DFT results

Y3NiZn2Al3 (P-62m), +1% uniaxial strain along [0001] | DFT (PBEsol) | average DOS within approximately ±0.2 eV of the Fermi level: 0.718 states/eV per atom | strain energy per atom: 0.243 meV atom⁻¹ | σ_uniaxial (tensile > 0): 0.258 GPa
Pt2In (P63/mmc), -2% biaxial strain in the (0001) plane | DFT-LDA | average DOS within approximately ±0.2 eV of the Fermi level: 0.270 states/eV per atom
UCu2P2 (#164), +2.25% biaxial (10-10) strain at constant perpendicular cell length | DFT (r2SCAN) | average DOS within approximately ±0.2 eV of the Fermi level: 0.344 states/eV per atom | DOS spin polarization near E_F: 88.81 % | largest on-site spin moment: 2.099 μB; vs experiment: unstrained UCu2P2 (P-3m1): ordered moment = 2 μB (for U)
MgTaPd2 (#65), using the MgZrPd2 cell parameters | TM | average DOS within approximately ±0.2 eV of the Fermi level: 0.745 states/eV per atom